With r2SCAN+rVV10, we obtain for a neutral Zn vacancy in CdZn2Se3 (Cc) (Zn-rich) an E_f of 3.68 eV. With r2SCAN+rVV10, we obtain for LaAg2Bi2 (P4/nmm, #129) a ρ of 9.44 g/cm3, an energy relative to competing phases of 231 meV per atom, an atomisation energy per atom of 3.46 eV atom⁻¹ and a density of states at the Fermi energy of 0.39 per eV per atom. With DFT (r2SCAN), we obtain for the MgAg2Cd(311) surface (Fm-3m, #225) a specific surface energy of 1.04 J/m². Calculations on Sc16Ge7BSe32 (P-43m, #215) with HSEsol yield a theoretical band gap of 0.00 eV. With DFT (r2SCAN), we obtain for NaV3O7 (C2, #5) an E_form of -2.57 eV atom⁻¹. Calculations on ZnMoB4C16N16 (P-3m1) with r2SCAN+rVV10 yield a mean atomic volume of 14.7 Å³ per atom. With DFT (r2SCAN), we obtain for the (10-1) surface of Rb2Gd2Sb2Se9 (C2/m) a r2SCAN E_ads(H2, molecular) of -0.07 eV. Calculations on Tb4TeS3 (P6_3/mmc, #194) with DFT (r2SCAN) yield a mean atomic volume of 23.1 Å³ per atom. With hybrid DFT (HSE06), we obtain for TiSn7O16 (Immm) a theoretical band gap with SOC of 3.38 eV. With hybrid DFT (HSE06), we obtain for BiCd2AlO6 (R3) a theoretical band gap of 2.17 eV. Calculations on the HfTiO4(012) surface (P2_12_12, #18) with DFT (r2SCAN) yield a specific surface energy of 1.23 J/m². With DFT (PBEsol), we obtain for the TiPd2(112) surface (I4/mmm, #139) a WF of 4.11 eV. With DFT (r2SCAN), we obtain for a neutral O vacancy in In2Ir2O7 (Fd-3m) (O-rich) an E_f of 3.33 eV. With HSE06+D3, we obtain for In7Sb24AsS48 (Cm, #8) a theoretical band gap of 1.77 eV. With DFT (r2SCAN), we obtain for InAlSe3 (P6_1, #169) a ρ of 4.61 g/cm3, an energy relative to competing phases of -16 meV per atom and an atomisation energy per atom of 3.58 eV atom⁻¹. With the study of a defect (r2SCAN, against HSE06's band edges), we obtain for interstitial Cl in CuHg2AlSe4 (I-4) a ΔEf of the defect at midgap under optimal growth conditions for its formation of 1.90 eV and an interstitial E_f at EF = Eg/2 (elemental chemical potential) of 0.35 eV. Calculations on the Ta2AlC MAX phase(0001) surface (P6_3/mmc, #194) with the study of adsorption in BEEF-vdW (on RPBE's structures) yield a BEEF-vdW ensemble standard deviation of the CO adsorption energy of 0.24 eV. Calculations on KAlSi3O8 (P-1, #2) with DFT (r2SCAN) yield a ρ of 2.54 g/cm3, an energy relative to competing phases of -18 meV per atom and an atomisation energy per atom of 6.21 eV atom⁻¹. In experiments on it, the density is 2.55 g/cm³ (microcline) and the cohesive energy is 5.8108 eV per atom (microcline, atomization enthalpy at 298 K, thermochemical enthalpies). Calculations on SmMnO3 (Pnma) with DFT (r2SCAN) yield a modulus of elasticity in shear of 76 GPa and a Young modulus of 198 GPa. With DFT (r2SCAN), we obtain for Ca2CoIrO6 (P2_1/c, #14) a ρ of 6.31 g/cm3, an energy relative to competing phases of 54 meV per atom and an atomisation energy per atom of 5.27 eV atom⁻¹. Calculations on the BaCu4P2(11-20) surface (R-3m, #166) with DFT (r2SCAN) yield a WF of 3.37 eV. Calculations on MoCd7Sn8Sb8As8 (P1, #1) with r2SCAN+rVV10 yield an E_form of -0.03 eV atom⁻¹. With r2SCAN+rVV10, we obtain for Ca2Ni7P4 (Pmn2_1, #31) an equilibrium crystal shape (ECS) elongation of 1.03, a flatness of the minimum-surface-energy crystal shape of 1.01, a surface area fraction of the dominant form on the equilibrium crystal shape of 31 %, an area-weighted mean surface energy from the Wulff construction of 1.601 J/m², an E_f of a 5 nm nanoparticle of -0.635 eV atom⁻¹ and a Wulff crystal sphericity of 0.95. Calculations on Zr4BN2 (C2/m) with r2SCAN+rVV10 yield a net spin moment of 0.00 μB per atom. Calculations on YThPd2 (Amm2, #38) with DFT (r2SCAN) yield a mean atomic volume of 23.4 Å³ per atom. Calculations on Er3Ag4Sn4 (Immm, #71) with DFT (r2SCAN) (remark: 4f moments left out) yield a net spin moment of 0.00 μB per atom. Calculations on the ZrCo2Si2(104) surface (I4/mmm, #139) (no spin) with DFT (PBEsol) yield a specific surface energy of 2.38 J/m². With DFT (r2SCAN), we obtain for Ca2Zn2Te (P-6m2) (no spin) a mean atomic volume of 26.6 Å³ per atom. With DFT (r2SCAN), we obtain for SmSF (P4/nmm, #129) a mean atomic volume of 17.2 Å³ per atom. Experiment gives it a volume of 17.29 Å³/atom (diffraction). Calculations on the orthorhombic Sr2Ge(001) surface (Pnma, #62) with DD-RSH-CAM, as a correction to r2SCAN (remark: about 0.3 eV less on a face of like energy) yield a DD-RSH-CAM electron affinity of 1.79 eV and an ionisation potential of the most stable crystal face calculated with DD-RSH-CAM of 2.54 eV. With DFT (r2SCAN), we obtain for Pr2Co2Al (Immm, #71) (no spin) a ρ of 7.05 g/cm3 and a density of states at the Fermi energy of 0.885 per eV per atom. Calculations on Sc6As5Se (C2/m) with DFT (r2SCAN) yield a mean atomic volume of 20.5 Å³ per atom.